{"compound": "tetragonal KO", "space_group": "P4_2/mnm", "measured": "KO (Cmce): volume 19.10 Å³/atom (diffraction)", "method": "PET-MAD-S 1.6+D3(BJ) (machine-learned potential)", "remark": "doubtful: it relaxed to a cell whose proportions differ from the given one's by over 8%", "volume per atom [A^3/atom]": 19.7}
{"compound": "orthorhombic Y2Ag2ZnHgGa4", "space_group": "C222", "method": "DFT-r2SCAN", "volume per atom [A^3/atom]": 19.5}
{"compound": "rhombohedral Zn4S2SeTe", "space_group": "R3m", "method": "DFT-HSE06", "volume per atom [A^3/atom]": 22.9}
{"compound": "orthorhombic Ga2SSe2", "space_group": "Imm2", "method": "DFT-PBEsol", "volume per atom [A^3/atom]": 23.5}
{"compound": "orthorhombic HfGeO4", "space_group": "Cmmm", "system": "(001) biaxial strain, ε = +2%", "measured": "unstrained HfGeO4 (I41/a): volume 10.34 Å³/atom (diffraction)", "method": "MACE-MPA-0 (machine-learned potential)", "volume per atom [A^3/atom]": 11.5}
{"compound": "Y2Co3Al", "space_group": "R-3m", "method": "AM05", "volume per atom [A^3/atom]": 15.4}
{"compound": "4H-SiC", "system": "under 5 GPa", "measured": "SiC (24-layer polytype, R3m) at ambient pressure: volume 10.37 Å³/atom (diffraction)", "method": "MS0", "volume per atom [A^3/atom]": 10.2}
{"compound": "orthorhombic Ta3W4Nb", "space_group": "Pmm2", "method": "PET-OMAD-S (machine-learned potential)", "volume per atom [A^3/atom]": 16.9}
{"compound": "orthorhombic TaZr3C2N2", "space_group": "Cmmm", "method": "AM05", "volume per atom [A^3/atom]": 11.8}
{"compound": "orthorhombic BeCd2O3", "space_group": "Imm2", "method": "DFT-PBEsol", "volume per atom [A^3/atom]": 12.3}
{"compound": "Ba2ICl3", "space_group": "Cm", "method": "r2SCAN+rVV10", "volume per atom [A^3/atom]": 34.5}
{"compound": "rhombohedral InGaS2", "space_group": "R3m", "system": "uniaxially strained by -1% along [0001]", "method": "rVV10", "volume per atom [A^3/atom]": 24.5}
{"compound": "hexagonal TiAg2", "space_group": "P6/mmm", "method": "DFT (LDA)", "volume per atom [A^3/atom]": 15.9}
{"compound": "orthorhombic Ba3SnS4", "space_group": "Pmm2", "system": "under 6 GPa", "method": "DFT-PBEsol", "volume per atom [A^3/atom]": 25.8}
{"compound": "monoclinic HfVSi2O7", "space_group": "C2", "system": "under 3 GPa", "method": "HISS", "volume per atom [A^3/atom]": 11.4}
{"compound": "A15 V3Au", "measured": "V3Au (Pm-3m): volume 15.57 Å³/atom (diffraction)", "method": "SCAN", "volume per atom [A^3/atom]": 13.9}
{"compound": "Sr4CdS5", "space_group": "I4/mmm", "method": "r2SCANh", "volume per atom [A^3/atom]": 26.1}
{"compound": "tetragonal ZrNi6Al", "space_group": "P4/mmm", "system": "(110) biaxial strain, ε = +3%", "method": "MACE-MPA-0 (machine-learned potential)", "volume per atom [A^3/atom]": 12.8}
{"compound": "trigonal GaSnSb", "space_group": "P-3m1", "system": "uniaxially strained by +3% along [1-100]", "method": "DFT (LDA)", "volume per atom [A^3/atom]": 30.2}
{"compound": "rhombohedral SrCaNiGa", "space_group": "R3m", "method": "SevenNet-l3i5 (machine-learned potential)", "volume per atom [A^3/atom]": 30.1}
{"compound": "InN", "space_group": "F-43m", "system": "at 5 GPa", "measured": "InN (P63mc) at ambient pressure: volume 15.39 Å³/atom (diffraction)", "method": "DFT-HSE06", "volume per atom [A^3/atom]": 15.0}
{"compound": "Y3Al", "space_group": "Pm-3m", "method": "DFT-r2SCAN", "volume per atom [A^3/atom]": 27.4}
{"compound": "trigonal TiSnS4", "space_group": "P3m1", "method": "DFT (LDA)", "volume per atom [A^3/atom]": 20.0}
{"compound": "orthorhombic PdPtSi2", "space_group": "Pmc2_1", "method": "PET-OMat-S (machine-learned potential)", "volume per atom [A^3/atom]": 15.2}